## Gd3GaO6 (Cm, #8)
DFT (r2SCAN) results
heat of formation: -3.14 eV atom⁻¹

## LaCu2BiO2Se2 (P4mm, #99)
MACE-MPA-0 (machine-learned potential) results
C11: 128.4 GPa
C12: 45.13 GPa
C13: 50.76 GPa
C33: 86.27 GPa
C44: -8.96 GPa

## Sn4BN3 (Pm-3m)
AM05 results
density of electronic states g(E) within roughly 0.2 eV on either side of the Fermi level: 0.203 states/eV per atom

## AgCd2GaSe2S2 (Fmm2, #42)
DFT-LDA results
bulk modulus: 65 GPa

## NaBaCaAgBr6 (R3, #146)
r2SCAN+D3(BJ)-ATM results
remark: doubtful
reciprocal of the direction-averaged inverse hole effective mass: 2.784 m_0

## HgHfBr6 (R-3)
DFT (r2SCAN) results
heat of formation: -1.29 eV atom⁻¹

## Lu2HfN3 (P-3m1, #164), constrained to the Y2HfN3 lattice
hybrid DFT (HSE06) results
remark: without LO-TO splitting
top zone-centre optical mode: 494 cm⁻¹

## ZrIr7 (Fm-3m, #225)
DFT (r2SCAN) results
λ: 0.434
mean free path of electrons at 300 K: 7.954 nm

## InN (indium(III) nitride) (R3m, #160)
r2SCAN+D3(BJ) results
heat of formation: -0.13 eV atom⁻¹
measured: InN (P63mc): formation enthalpy -4.8 kcal/mol (298 K)

## W3CrSi2C6 (P3m1, #156)
DFT (PBEsol) results
C13: 170.6 GPa
C33: 445.1 GPa
C44: 29.89 GPa
maximum local spin moment: 1.315 μB
Hill-averaged Poisson ratio: 0.368
longitudinal wave velocity of the polycrystalline aggregate: 5.837 km/s

## Ti2Co (I4/mmm, #139), under 2 GPa pressure
DFT (r2SCAN) results
unit-cell parameter a: 2.990 Å
lattice constant c: 9.556 Å
mass density: 6.011 g/cm³
mean NN distance: 2.582 Å
minimum first-shell distance around Co: 2.582 Å
longest Co bond length in the first coordination shell: 2.582 Å

## Ni2In3 (P-3m1, #164), ε = +1.6% along [11-20], all other strain components zero
DFT (r2SCAN) results
density of electronic states g(E) within roughly 0.2 eV on either side of the Fermi level: 0.321 states/eV per atom
energy relative to the unstrained structure: 2.450 meV atom⁻¹
stress along the uniaxial loading direction (positive for tension): 2.617 GPa

## La3In2 (Immm)
BLYP results
remark: doubtful: it relaxed to a cell whose proportions differ from the given one's by over 8%
average volume per atom: 35.4 Å^3/atom

## InGa2B2As5 (R3m)
hybrid DFT (HSE06) results
calculated band-gap energy: 0.22 eV

## Fr2MoOCl5 (I4mm, #107)
HLE17 results
calculated band-gap energy: 1.87 eV

## Pd2Cu3In3 (P-62m)
DFT-LDA results
density of electronic states g(E) within roughly 0.2 eV on either side of the Fermi level: 0.225 states/eV per atom

## 9R perovskite barium metasilicate, +2.4% isotropic strain within the (11-20) plane
DFT (r2SCAN) results
average volume per atom: 12.3 Å^3/atom

## Al2Cu (C2/m, #12)
DFT (PBEsol) results
average volume per atom: 14.3 Å^3/atom
measured: Al2Cu (I4/mcm): volume 14.96 Å³/atom (diffraction)

## ordered GaTe0.5S0.5 (P-3m1, #164)
rVV10 results
calculated band-gap energy: 0.33 eV

## Lu2OSeF2 (R-3m, #166)
r2SCAN+rVV10 results
CBM effective mass: 1.14 m_0

## LaRhH6 (R-3m)
DFT (r2SCAN) results
unit-cell parameter a: 4.653 Å
lattice constant c: 11.83 Å
mass density: 5.568 g/cm³
mean NN distance: 1.755 Å

## Ti2SiO6 (P-31m, #162)
hybrid DFT (HSE06) results
mass density: 4.461 g/cm³
mean NN distance: 1.849 Å
unit-cell parameter a: 4.791 Å
lattice constant c: 4.116 Å
average distance from the Si site to its 6 nearest neighbors: 1.822 Å

## Ca2MgSe3 (P-3m1, #164)
DFT (r2SCAN) results
average volume per atom: 24.2 Å^3/atom

## RbYSnBr6 (P312, #149)
DFT (PBEsol) results
C13: 7.94 GPa
C33: 7.98 GPa
C44: 4.79 GPa
Hill-averaged Poisson ratio: 0.352
longitudinal wave velocity of the polycrystalline aggregate: 2.038 km/s
speed of sound (shear waves, polycrystal): 0.975 km/s